monoclinic AlP$_2$Sc$_6$Se$_3$ (space group C2/m) was studied in r²SCAN, where its V/N equals 20.2 Å^3/atom.
Within r²SCAN, shortite C$_3$Ca$_2$Na$_2$O$_9$ is found to have a V/N of 12.0 Å^3/atom. In experiments on it, the volume is 12.12 Å³/atom (diffraction).
orthorhombic CdKPuTe$_3$ (space group Cmcm) was studied in r²SCAN+rVV10, where its V/N equals 34.7 Å^3/atom.
YHfRhIr (space group F-43m) was studied in r²SCAN, where its V/N equals 18.5 Å^3/atom.
tetragonal AgIr$_3$La$_2$Sb$_4$ (space group P$\bar{4}$m2) was studied in r²SCAN, where its V/N equals 22.6 Å^3/atom.
Cu2AlS3 (space group Cc) was studied in r²SCAN, where its V/N equals 18.1 Å^3/atom.
Within r²SCAN+rVV10, monoclinic AgBaTe$_3$V (space group P2$_1$/m) is found to have a V/N of 28.9 Å^3/atom.
Within r²SCAN+U+rVV10, trigonal Cl$_8$CuMn$_2$Rb (space group P$\bar{3}$) is found to have a V/N of 24.4 Å^3/atom.